rhombohedral HfTaC₂(101̄0) surface (space group R3̄m), 4.6 Å film
functional: PBE
work function Φ: 4.29 eV

PdAs2 (space group Pa-3), (001) surface, 8.9 Å film
functional: r2SCAN
work function Φ: 5.00 eV

Fe (space group Fm-3m), (111) surface, 5.9 Å film
functional: r2SCAN
remark: doubtful
work function Φ: 5.26 eV
observed: Fe (Im-3m): work function = 4.81 eV ((111) face)

half-Heusler MgCuSn(110) surface, 8.7 Å film
functional: PBEsol
work function Φ: 4.32 eV

cubic Ni(001) surface (space group Fm3̄m), 6.9 Å film
functional: PBE
work function Φ: 4.92 eV
observed: work function = 5.22 eV ((001) face)

Nb2AsP (space group Imm2), (010) surface, 5.1 Å film
functional: PBEsol
work function Φ: 4.46 eV

orthorhombic Ni₂GaAs(100) surface (space group Pmn2₁), 6.9 Å film
functional: PBE
work function Φ: 4.65 eV

cubic TaWMo₂(110) surface (space group Fm3̄m), 9.0 Å film
functional: r²SCAN+rVV10
work function Φ: 4.73 eV

tetragonal BaNi2As2 (space group I4/mmm), (100) surface, 8.2 Å film
functional: PBE
work function Φ: 3.52 eV

Y2PtZn (space group P4/mmm), (110) surface, 12.6 Å film
functional: LDA
work function Φ: 3.67 eV

orthorhombic Ta₂WSi₆(001) surface (space group C222), 19.7 Å film
functional: PBEsol
work function Φ: 4.06 eV

TiS (space group P63/mmc), (10-10) surface, 13.8 Å film
functional: PBEsol
work function Φ: 4.01 eV